Formula & Symmetry & Case & Theory & Remark & Result & expt. \\
\hline
LiCu$_{4}$PBi$_{2}$ & P4/mmm & - & PBE+D3(BJ) & - & density of states within about 0.2 eV of the Fermi level 0.306 states/eV per atom & - \\
BaTaO$_{3}$ & Pm$\bar{3}$m & - & GGA-PBEsol & - & Poisson's ratio (Hill average) 0.281; longitudinal speed of sound in a polycrystal 6.076 km/s; transverse speed of sound in a polycrystal 3.352 km/s; elastic Debye temperature 465.8 K & - \\
HfZrVGeO$_{8}$ & I$\bar{4}$ & - & GGA-PBE & - & calculated band gap 0.00 eV & - \\
InOCl & - & isolated sheet & GGA-PBEsol & - & mean distance to the nearest neighbour 2.273 Å; height between the outermost atoms 5.608 Å; lattice constant a 3.521 Å; lattice constant b 4.111 Å; mean distance from the In site to its 4 nearest neighbours 2.190 Å & - \\
VZr$_{2}$N$_{3}$ & P$\bar{3}$m1 & - & GGA-PBEsol & doubtful & volume 10.7 Å³/atom & - \\
Pb2HfTiO6 & Pmm2 & +1.6% biaxial strain in the (001) plane & GGA-PBE & - & lowest optical phonon at the zone centre (negative if imaginary) -122.7 cm⁻¹; mean electronic relative permittivity 6.365; long-wavelength refractive index (mean over directions) 2.523 & - \\
cubic PbHfO$_{3}$ & Pm$\bar{3}$m & - & WC & - & volume 13.9 Å³/atom & PbHfO3 (Pbam): volume = 13.97 Å³/atom (diffraction) \\
rock-salt GeC & Fm-3m & -1.5% biaxial strain in the (001) plane & LAK & - & volume 10.2 Å³/atom & - \\
HgNiCl$_{4}$ & - & isolated sheet & GGA-PBE & - & largest spin moment on one atom 1.468 μB & - \\
Hf$_{2}$Au & I4/mmm & - & GGA-PBEsol & - & lattice constant a 3.214 Å; lattice constant c 11.56 Å; density 15.40 g/cm³; mean distance to the nearest neighbour 2.945 Å; shortest distance from Au to its first shell of neighbours 2.945 Å; longest distance from Au to its first shell of neighbours 3.214 Å & a = 3.231, c = 11.606 Å (diffraction) \\
MgMn$_{4}$S$_{6}$ & R$\bar{3}$ & -2.4% biaxial strain parallel to (0001) & GGA-PBEsol & - & net magnetic moment 0.03 μB/atom & - \\
Cs$_{2}$BaSnBr$_{5}$Cl & Amm2 & - & MACE-MPA-0 (machine-learned potential) & - & lowest optical phonon at the zone centre (negative if imaginary) -57.51 cm⁻¹ & - \\
In$_{2}$AlBAs$_{4}$ & Cm & - & PET-OMAD-S (machine-learned potential) & - & elastic Debye temperature 295.2 K & - \\
ordered Sc$_{0.8}$In$_{0.2}$N & Immm & +3% biaxial strain parallel to (001) & r²SCAN & - & lattice constant a 3.315 Å; lattice constant b 4.680 Å; lattice constant c 15.81 Å; density 4.937 g/cm³; mean distance to the nearest neighbour 2.269 Å; shortest distance from N to its first shell of neighbours 2.240 Å & - \\
Sb$_{2}$Te$_{3}$ & C2/c & external pressure of 2 GPa & HSEsol & - & calculated band gap 0.00 eV & Sb2Te3 (phase not stated): band gap = 0.3 eV (approximate value, p-type) \\
CaRuO$_{3}$ & I4/mcm & in the SrRuO$_{3}$ lattice & r²SCAN & - & density of states within about 0.4 eV of the Fermi level 0.353 states/eV per atom; spin polarisation near the Fermi level -87.17 %; largest spin moment on one atom 1.452 μB & - \\
Fe$_{3}$CoNi$_{8}$ & Pmmm & - & PET-OMat-S (machine-learned potential) & - & shear modulus (Hill average) 95.32 GPa; Young's modulus (Hill average) 240.8 GPa & - \\
ordered Hf$_{0.4}$Ti$_{0.6}$N & R$\bar{3}$m & -1% biaxial strain parallel to (0001) & GGA-PBE & - & density of states within about 0.2 eV of the Fermi level 0.402 states/eV per atom; energy relative to the unstrained cell 3.291 meV/atom; mean in-plane stress, positive in tension -4.979 GPa & - \\
Pb$_{4}$C$_{3}$Ge & R3m & - & LDA & - & density of states within about 0.2 eV of the Fermi level 0.225 states/eV per atom & - \\
Fe3Sb & Pm-3m & - & GGA-PBEsol & - & elastic constant C12 114.5 GPa; elastic constant C44 73.90 GPa; largest spin moment on one atom 2.347 μB; Poisson's ratio (Hill average) 0.342; longitudinal speed of sound in a polycrystal 4.592 km/s; transverse speed of sound in a polycrystal 2.251 km/s & - \\
SnO & - & isolated sheet & LDA+U & - & electron affinity 2.75 eV & - \\
SrPbTi$_{2}$O$_{6}$ & Fm$\bar{3}$m & - & GGA-PBE & - & volume 12.4 Å³/atom & - \\
TiZr$_{2}$O$_{6}$ & Immm & external pressure of 1.5 GPa & MACE-MPA-0 (machine-learned potential) & - & lowest optical phonon at the zone centre (negative if imaginary) -135.3 cm⁻¹ & - \\
Mo$_{3}$Pd & Pm$\bar{3}$m & in the Mo$_{3}$Ni lattice & SCAN & - & calculated band gap 0.00 eV & - \\
rutile-type TaO$_{2}$ & - & -0.5% biaxial strain parallel to (001) & r²SCAN & - & lattice constant a 4.949 Å; lattice constant c 2.865 Å; density 10.08 g/cm³; mean distance to the nearest neighbour 1.995 Å; shortest distance from O to its first shell of neighbours 1.995 Å; longest distance from O to its first shell of neighbours 2.078 Å & unstrained TaO2 (tetragonal, P42/mnm): density = 10 g/cm³ (298 K); unstrained TaO2 (δ, tP6, P42/mnm): a = 4.71 Å \\
MgZn$_{4}$CdO$_{6}$ & P3m1 & +1.6% (0001) biaxial strain, out-of-plane dimension fixed & GGA-PBEsol & - & calculated smallest direct gap 0.351 eV & - \\
Co$_{3}$Au$_{3}$Sn$_{2}$ & Amm2 & - & MACE-MPA-0 (machine-learned potential) & - & formation energy 0.15 eV/atom & - \\
Cd$_{3}$Se$_{2}$Te & P$\bar{3}$m1 & - & PBE+D3(BJ) & - & density of states within about 0.2 eV of the Fermi level 0.229 states/eV per atom; shear modulus (Hill average) 27.89 GPa; Young's modulus (Hill average) 72.75 GPa; elastic constant C11 96.25 GPa; elastic constant C12 42.51 GPa; elastic constant C13 46.70 GPa & - \\
ordered Ti$_{0.5}$Zr$_{0.5}$O$_{2}$ & Cmmm & - & GGA-PBEsol & - & density 4.873 g/cm³; mean distance to the nearest neighbour 1.986 Å; lattice constant a 6.641 Å; lattice constant b 6.707 Å; lattice constant c 3.108 Å; mean distance from the Ti site to its 6 nearest neighbours 1.980 Å & Ti0.5Zr0.5O2 (orthorhombic, Pbcn): density = 5.06 g/cm³ \\
ordered Hf$_{0.5}$Zr$_{0.5}$GeO$_{4}$ & I$\bar{4}$ & - & GGA-PBE & - & volume 10.7 Å³/atom & - \\
Sc$_{3}$In$_{2}$AlN$_{6}$ & P3m1 & - & GW (G0W0 from PBE) & - & calculated band gap 1.67 eV & - \\
SrFeCO$_{2}$ & P4/mmm & - & SevenNet-l3i5 (machine-learned potential) & - & volume 12.1 Å³/atom & - \\